DFT results

compound & space group & case & experimental value & functional & remark & result \\
\hline
barium ruthenate (BaRuO$_3$) & P6$_3$mc, hexagonal & - & - & DFT (PBEsol) & - & near-Fermi-level density of states (DOS, window half-width ≈ 0.4 eV) 0.581 states/eV per atom \\
BaZn$_2$Bi$_2$ & P-3m1, trigonal & - & - & DFT (PBEsol) & - & lowest zone-centre optic mode frequency (negative when imaginary) 25.39 cm-1 \\
Sc$_3$SiSe$_2$ & Immm, orthorhombic & (100) surface, t$_{film}$ = 7.6 Å & - & r2SCAN meta-GGA & - & work function φ 3.59 eV \\
BaMg$_2$Si$_2$ & I4/mmm, tetragonal & (100) surface, t$_{film}$ = 9.2 Å & - & DFT (PBEsol) & - & work function φ 3.19 eV \\
Cs2AgAs & Cmcm & neutral Ag vacancy, 32-atom cell, from the pure elements & - & r2SCAN meta-GGA & - & defect formation enthalpy ΔH$_f$ 1.31 eV \\
AgHg$_2$InS$_4$ & Cm, monoclinic & (010) surface, t$_{film}$ = 6.2 Å & - & r2SCAN meta-GGA & - & calculated energy gap 1.59 eV \\
In2S3 & I41/amd & Pb substituting for In (site 2 of 3), 1 in 16 & - & DFT-LDA & doubtful: it includes the strain energy of another functional's geometry & energy of substitution 1.36 eV \\
MoNi$_2$Si$_2$ & P4/mbm, tetragonal & (100) surface, t$_{film}$ = 10.1 Å & - & HSE06 hybrid DFT & - & near-Fermi-level density of states (DOS, window half-width ≈ 0.2 eV) 0.385 states/eV per atom \\
BaRh$_2$B$_2$ & I4/mmm, tetragonal & neutral vacant barium site, 25-atom supercell, elemental reference states & - & HSE06 hybrid DFT & doubtful: it includes the strain energy of another functional's geometry & defect formation enthalpy ΔH$_f$ 2.65 eV \\
ordered Ba$_2$HgAs$_{1.5}$P$_{0.5}$ & Cm, monoclinic & - & - & DFT (PBEsol) & - & E$_f$ -0.92 eV per atom \\
ordered AlAs$_{0.5}$Sb$_{0.5}$ & R-3m, rhombohedral & (010) surface, t$_{film}$ = 9.5 Å & - & DFT (PBEsol) & - & surface formation energy 0.78 J m-2 \\
zinc tin antimonide (ZnSnSb$_2$) & I-42d, tetragonal & tantalum dopant on a tin site, 1/8 substitution & - & r2SCAN+D3(BJ)-ATM & - & energy of substitution 2.19 eV \\
indium vanadate (InVO$_4$) & Cmcm, orthorhombic & sodium dopant on an indium site, 1/6 substitution & - & r2SCAN+rVV10 & - & total spin moment per cell 2 μB; highest spin moment of any atom 0.462 μB \\
tungsten diselenide (WSe$_2$) & P-6m2, hexagonal & neutral vacant tungsten site (site 3 of 3), 36-atom supercell, Se-rich conditions & - & r2SCAN meta-GGA & doubtful: it includes the strain energy of another functional's geometry & defect formation enthalpy ΔH$_f$ 3.19 eV \\
SrIrRhO$_6$ & P312, trigonal & neutral vacant oxygen site, 27-atom simulation cell & - & DFT (PBEsol) & - & near-Fermi-level density of states (DOS, window half-width ≈ 0.4 eV) 0.703 states/eV per atom; total spin moment per cell 0.000 μB; highest spin moment of any atom 0.000 μB \\
Pd$_6$CoAl$_2$ & Fmmm, orthorhombic & - & - & r2SCAN meta-GGA & - & calculated energy gap 0.00 eV \\
delafossite PdCoO$_2$ & R-3m, rhombohedral & beryllium dopant on a cobalt site, 1/7 substitution & - & r2SCAN+rVV10 & - & energy of substitution -1.99 eV \\
PbBi$_2$Te$_3$Se & Pm, monoclinic & - & - & rev-vdW-DF2 & - & E$_f$ -0.31 eV per atom \\
CaVAs$_2$O$_8$ & C2/m, monoclinic & (100) surface, t$_{film}$ = 8.0 Å & - & DFT (PBEsol) & - & average nearest-neighbor distance ⟨d$_{NN}$⟩ 1.730 Å; extent of the slab's atomic coordinates along the surface normal 7.700 Å; minimum nearest-neighbour distance 1.584 Å \\
CaYAuGe & F-43m, cubic & - & - & HISS & - & near-Fermi-level density of states (DOS, window half-width ≈ 0.4 eV) 0.249 states/eV per atom \\
RuRhZnSn & F-43m & - & - & HISS & - & near-Fermi-level density of states (DOS, window half-width ≈ 0.4 eV) 0.213 states/eV per atom \\
SnGe$_2$ & Cmcm, orthorhombic & - & - & r2SCAN meta-GGA & - & near-Fermi-level density of states (DOS, window half-width ≈ 0.4 eV) 0.169 states/eV per atom \\
Sr4PSbCl2 & P2/m & - & - & r2SCAN meta-GGA & - & bulk elastic modulus 29 GPa \\
dicopper tin trisulfide (Cu$_2$SnS$_3$) & Cmc2$_1$, orthorhombic & (100) surface, t$_{film}$ = 11.4 Å & Cu2SnS3 (Cc): ionisation energy = 5.18 eV (powder, photoemission yield spectroscopy) & DFT (PBEsol) & - & VBM depth below vacuum 4.87 eV \\